Computed values

CoSi₂WZr(100) (space group No. 119), 7.5 Å slab by HISS => total magnetic moment per atom 0.2 μB/atom
CoW(11-20) (space group No. 166), 4.0 Å slab by HSE06 => total magnetic moment per atom 0.9 μB/atom
FePt₆V₂(10-10) (space group No. 189), 6.4 Å slab by r²SCAN (remark: not the ground state) => total magnetic moment per atom 0.8 μB/atom
NiAgCu2 (space group R3m), (11-20) surface, 5.3 Å film by r²SCAN => total magnetic moment per atom 0.1 μB/atom
Co₄Fe(0001) (space group No. 166), 8.0 Å slab by BEEF-vdW => total magnetic moment per atom 1.9 μB/atom
CrPd8 (space group I4/mmm), (100) surface, 8.2 Å film by HSE03 (remark: not the ground state) => total magnetic moment per atom 0.2 μB/atom
FePt₂(001) (space group No. 139), 22.6 Å slab by HSE06 => total magnetic moment per atom 1.3 μB/atom
LuY2FeCo8 (space group R3m) by N12 => total magnetic moment per atom 0.9 μB/atom
Fe₂GaNi(100) (space group No. 139), 5.2 Å slab by GGA-PBEsol => total magnetic moment per atom 1.3 μB/atom
Ir₂O₆Sr (space group No. 162) by LDA => total magnetic moment per atom 0.0 μB/atom
GaIrV(10-10) (space group No. 189), 6.2 Å slab by GGA-PBEsol => total magnetic moment per atom 0.3 μB/atom
FeRh₄Si₂(10-11) (space group No. 166), 10.4 Å slab by rMS-RPBEl => total magnetic moment per atom 0.6 μB/atom
FeCr2Se4 (space group C2/m), (010) surface, 9.0 Å film by HSE12 => total magnetic moment per atom 1.4 μB/atom
Ca₂IrO₆Rh (space group No. 12) by HSE06 => total magnetic moment per atom 0.2 μB/atom
SrRuO3 (space group Imma) by GGA-PBEsol => total magnetic moment per atom 0.4 μB/atom [lab value: SrRuO3 (orthorhombic): saturation moment per atom 0.28 μB (low temperature)]
Co4ZnGa3 (space group R-3m), (11-20) surface, 4.0 Å film by r²SCAN (remark: doubtful: the cells may be in different spin or electronic states, so their differences needn't come from the stated change) => total magnetic moment per atom 0.8 μB/atom
Pd₂SnTi₂(10-11) (space group No. 166), 7.4 Å slab by MS0 => total magnetic moment per atom 0.3 μB/atom
Hf2ZrCo3 (space group P4/mmm), (110) surface, 6.6 Å film by r²SCAN => total magnetic moment per atom 0.2 μB/atom
Co₅CuPt₆, (010)-oriented slab, t_film ≈ 11 Å, surface ∥ parent {110}_tet, Ni replacing the outermost Co by r²SCAN (remark: doubtful: the cell isn't fully relaxed) => total magnetic moment per atom 0.9 μB/atom
Al₂FeMn (space group No. 63) by GGA-PBEsol => total magnetic moment per atom 0.7 μB/atom [lab value: Al2FeMn (alloy, Pm-3m): saturation moment per atom 0.44 μB (2 K, SQUID)]
Co₆FeMn₅(010) (space group No. 65), 6.0 Å slab by HISS => total magnetic moment per atom 2.8 μB/atom
NiTi₄Zn(110) (space group No. 123), 8.4 Å slab by r2SCAN+rVV10 => total magnetic moment per atom 0.4 μB/atom
CoIr₂Zn(11-20) (space group No. 160), 8.1 Å slab by HSE06 => total magnetic moment per atom 0.7 μB/atom
Co₃Ta(10-10) (space group No. 194), 8.8 Å slab by HSE06 => total magnetic moment per atom 0.8 μB/atom